Simulation summary

Within TM, tetragonal Hf2N2O [I4/mmm] is found to have a calculated maximum gap around the Fermi energy of 2.012 eV and a calculated gap between the highest occupied and lowest unoccupied levels of 2.012 eV.

The point defect Mn_Ag (next to 7 Ag and 3 Te) in triclinic Ag3RbTe2 [P-1] (1 in 18) was studied in HISS, where its calculated maximum gap around the Fermi energy equals 0.617 eV, its calculated gap between the highest occupied and lowest unoccupied levels equals 0.223 eV, its net spin magnetization integrated over the cell equals 4 Bohr magnetons and its highest spin moment of any atom equals 4.462 Bohr magnetons.

Within HSEsol, the point defect W_Y in thortveitite-type yttrium disilicate (1 in 6) is found to have a calculated maximum gap around the Fermi energy of 3.535 eV, a calculated gap between the highest occupied and lowest unoccupied levels of 2.760 eV, a net spin magnetization integrated over the cell of 3 Bohr magnetons and a highest spin moment of any atom of 1.722 Bohr magnetons.

Experimentally, undoped BiSCl (Pnma) has a band gap of 1.9 eV (powder). Within rev-vdW-DF2, the point defect Sb_S in demicheleite-(Cl) (bismuth sulfochloride) (25% Sb) is found to have a calculated maximum gap around the Fermi energy of 0.683 eV and a calculated gap between the highest occupied and lowest unoccupied levels of 0.000 eV.

N substituting for O in Cs2UO2Cl4 [C2/m] (25% N) was studied in PBEsol+U+D4, where its calculated maximum gap around the Fermi energy equals 2.312 eV and its calculated gap between the highest occupied and lowest unoccupied levels equals 0.649 eV.

Experiment gives ZnSnP2 (I-42d) a band gap of 1.68 eV. Within r2SCAN, chalcopyrite zinc tin phosphide is found to have a calculated maximum gap around the Fermi energy of 1.304 eV and a calculated gap between the highest occupied and lowest unoccupied levels of 1.304 eV.

Within DD-RSH-CAM, the point defect La_Y in monoclinic In2N4ScY [P21/m] (1 in 4) is found to have a calculated maximum gap around the Fermi energy of 1.971 eV and a calculated gap between the highest occupied and lowest unoccupied levels of 1.971 eV.

In experiments on K2Te2Zn (Ibam), the band gap is 3.0 eV (powder, optical). monoclinic K2Te2Zn [C2/c] was studied in LDA, where its calculated maximum gap around the Fermi energy equals 1.912 eV and its calculated gap between the highest occupied and lowest unoccupied levels equals 1.912 eV.

The neutral point defect V_Ga (6-fold site) in monoclinic ordered MgGa1.5Al0.5O4 [C2/m] (28-atom cell) was studied in HSE06, where its calculated maximum gap around the Fermi energy equals 2.719 eV, its calculated gap between the highest occupied and lowest unoccupied levels equals 0.000 eV, its net spin magnetization integrated over the cell equals 3 Bohr magnetons and its highest spin moment of any atom equals 0.588 Bohr magnetons.

Within r2SCAN, the point defect Cl_F (site 2 of 3) in cryolite-type sodium hexafluoronickelate(III) (1 in 24) (remark: doubtful) is found to have a calculated maximum gap around the Fermi energy of 0.882 eV.

Within HSE06, Y3Sc2In3N8 [Cm] is found to have a calculated maximum gap around the Fermi energy of 2.061 eV and a calculated gap between the highest occupied and lowest unoccupied levels of 2.061 eV.

Within HSE06, the point defect Pb_Ge (site 2 of 2) in monoclinic ordered Sn0.5Ge0.5Te [Pm] (1 in 8) is found to have a calculated maximum gap around the Fermi energy of 0.621 eV and a calculated gap between the highest occupied and lowest unoccupied levels of 0.621 eV.

The point defect Sb_S (next to 3 Cd and 1 Hg) in trigonal Cd5HgS2Se4 [P3] (25% Sb) was studied in r2SCAN, where its calculated maximum gap around the Fermi energy equals 0.611 eV and its calculated gap between the highest occupied and lowest unoccupied levels equals 0.000 eV.

tetragonal ordered In0.25Ga0.5Al0.25As [I-4] was studied in mTASK, where its calculated maximum gap around the Fermi energy equals 1.835 eV and its calculated gap between the highest occupied and lowest unoccupied levels equals 1.835 eV.

Li2BeSiTe4 [I-4] was studied in r2SCAN0, where its calculated maximum gap around the Fermi energy equals 3.003 eV and its calculated gap between the highest occupied and lowest unoccupied levels equals 3.003 eV.

In substituting for Sn (site 1 of 2) in Si3Ge2Sn [Pmm2] (1 in 4) was studied in HSE06, where its calculated maximum gap around the Fermi energy equals 0.409 eV and its calculated gap between the highest occupied and lowest unoccupied levels equals 0.000 eV.